| Compound | Theory | Cell volume per atom [A^3/atom] | experiment |
|---|---|---|---|
| half-Heusler CaAuBi | DFT-r2SCAN | 27 | volume 26.80 Å³/atom (diffraction) |